First-principles data

trigonal BeZn₂Se₂Te in P3m1, neutral tellurium vacancy defect (Vac_Te), cell size N_atoms = 24 by HSE -> calculated widest gap near the Fermi level 2.227 eV, calculated gap between filled and empty levels 2.227 eV
cubic Ra₂FeTaO₆ in Fm3̄m, neutral radium vacancy defect (Vac_Ra), cell size N_atoms = 40 by PBEsol+U (remark: not the ground state) -> calculated widest gap near the Fermi level 1.643 eV, calculated gap between filled and empty levels 0.000 eV
tetragonal ScAg₂GaS₄ in I4̄, neutral silver interstitial (Agᵢ), cell size N_atoms = 32 by r²SCAN -> calculated widest gap near the Fermi level 1.935 eV, calculated gap between filled and empty levels 0.000 eV
CaMn2Bi2 in P-3m1 by r2SCANh -> calculated widest gap near the Fermi level 1.062 eV, calculated gap between filled and empty levels 1.062 eV, largest spin moment on one atom 4.559 μB; vs lab value: ordered moment = 3.85 μB (trigonal CaAl2Si2-type, for Mn, neutron diffraction)